First-principles data

Compound & Symmetry & Case & Functional & Remark & Average volume per atom [Å³/atom] & experiment \\
\hline
cubic antimony sesquioxide & - & - & CHGNet 0.3.0+D3(BJ) (machine-learned potential) & - & 16.2 & volume = 17.34 Å³/atom (diffraction) \\
hexagonal cadmium(II) telluride & - & - & PBE+SOC & - & 35.9 & CdTe (F-43m): volume = 34.01 Å³/atom (diffraction) \\
TiSnO4 & C2 & - & SevenNet-0 (machine-learned potential) & - & 24.2 & - \\
NaCl-type rubidium bromide & - & - & DFT (LDA) & - & 37.7 & volume = 40.65 Å³/atom (diffraction) \\
Li5NCl2 & R-3m & - & rSCAN & - & 13.5 & - \\
zinc-blende CdSe & F-43m & - & DFT-PBEsol & - & 28.2 & CdSe (P63mc): volume = 28.05 Å³/atom (diffraction) \\
Ge5Si3 & Pmm2 & +1.5% uniaxial strain along [100] & Tersoff (force field) & - & 21.8 & - \\
MoReSe4 & P-6m2 & at 3 GPa & PBE+D3(BJ) & - & 18.5 & - \\
In2PAs & Pm & - & PET-OMat-S (machine-learned potential) & - & 28.0 & - \\
Pb3HgSTe3 & P3m1 & - & DFT-PBEsol & - & 36.9 & - \\
CuAu-ordered GaAlN2 & P-4m2 & uniaxial strain ∥ [001]: -1% & DFT-PBEsol & - & 10.9 & - \\
YCuOS & Pmm2 & at 10 GPa & AM05+U & - & 15.3 & - \\
Co5Cu3 & Fmm2 & -1.5% isotropic strain within the (010) plane & MEAM (force field) & - & 11.4 & - \\
Sc4Ga3AlN8 & Pm & - & DFT-PBE & - & 12.9 & - \\
PdPt3Ni4Si8 & Pm & at 20 GPa & PET-OMat-S (machine-learned potential) & - & 12.5 & - \\
Hf5ZrN6 & P2/m & uniaxial strain ∥ [010]: -1% & DFT-r2SCAN & - & 11.5 & - \\
MgMn2NiB2 & P6422 & - & DFT-PBE & - & 10.8 & - \\
SnGeO4 & P-421m & - & DFT-r2SCAN & - & 10.7 & - \\
FePtNi2 & Pmmm & +0.8% isotropic strain within the (001) plane & DFT-PBEsol & - & 12.0 & - \\
SiGe & P63/mmc & - & rSCAN & - & 17.9 & - \\
lutetium orthoaluminate & P63/mmc & - & PET-OMAD-S (machine-learned potential) & doubtful: it relaxed to a cell whose proportions differ from the given one's by over 8% & 11.3 & - \\
C15 CaPd2 & - & at 3 GPa & SevenNet-l3i5 (machine-learned potential) & - & 18.9 & - \\
monoclinic InSe & C2/m & +0.75% biaxial strain in the (010) plane & PBE+D3(BJ) & - & 26.2 & - \\
InScY4N6 & P-6m2 & - & MACE-MPA-0 (machine-learned potential) & - & 16.3 & - \\